Calculated properties

crystal & symmetry & case & measured & method & remark & calculated direct band gap [eV] \\
\hline
BAl3N2P2 & Pm & - & - & HSE06@PBE & - & 1.579 \\
trigonal C$_{3}$Si & No. 156 & - & - & PBE0 & - & 5.541 \\
hexagonal AlP & No. 187 & - & AlP (F-43m): smallest direct gap 3.62 eV (experimental value from Madelung's handbook) & r²SCAN+rVV10 & doubtful: it relaxed to a cell whose proportions differ from the given one's by over 8% & 1.772 \\
hexagonal In$_{2}$GaAlS$_{6}$ & No. 187 & P = 1.5 GPa & - & HSE06@PBE & - & 1.327 \\